DFT results

crystal	space group	case	observed	method	remark	result
MgTiAuZn	F-43m, #216	-	-	r2SCAN meta-GGA	-	volume 16.5 Å³/atom
CsLiTeCl6	P312, #149	-	-	G0W0+BSE	-	binding energy of the lowest direct exciton 1.321 eV; energy of the lowest bright exciton 4.095 eV; refractive index at 589 nm with excitons 1.860
CaBi2ZrO6	R3, #146	-	-	DFT (PBEsol)	doubtful	hole mass (harmonic mean over directions) 2.762 m_e
AgCuIn2Te4	I-42m, #121	biaxial ε∥ = +1%, (001) plane	-	r2SCAN meta-GGA	-	lattice constant a 6.434 Å; lattice constant c 12.50 Å; density 5.851 g/cm³; mean distance to the nearest neighbour 2.673 Å; shortest distance from Cu to its first shell of neighbours 2.583 Å; longest distance from Cu to its first shell of neighbours 2.583 Å
HgPtCl6	C2/m, #12	-	-	TASK	-	calculated band gap 1.77 eV
CO2	R-3c, #167	-	-	r2SCAN+D3(BJ)	-	lowest optical phonon at the zone centre (negative if imaginary) 23.22 cm⁻¹
SnGeO2	P4mm, #99	biaxial ε∥ = -4.5%, (001) plane	-	DFT-LDA	-	energy relative to the unstrained cell 46.74 meV/atom; mean in-plane stress, positive in tension -12.24 GPa
TiSi3O8	P-4, #81	-	-	SevenNet-l3i5+D3(BJ) (machine-learned potential)	-	energy of formation -2.81 eV/atom
SnSiO4	Pnc2, #30	-	-	HSE06 hybrid DFT	-	elastic Debye temperature 534.0 K
Ga5P2Sb3	Imm2, #44	-	GaP0.40Sb0.60 (alloy, zinc blende, F-43m): band gap = 1.04 eV (film, 300 K, spectroscopic ellipsometry)	mTASK	-	calculated smallest direct gap 0.957 eV
Nb11Os	Immm, #71	-	-	SevenNet-0 (machine-learned potential)	-	bulk modulus 190 GPa
Zr2PtAl3	Cmmm, #65	-	-	HSE06 hybrid DFT	-	lowest optical phonon at the zone centre (negative if imaginary) 92.86 cm⁻¹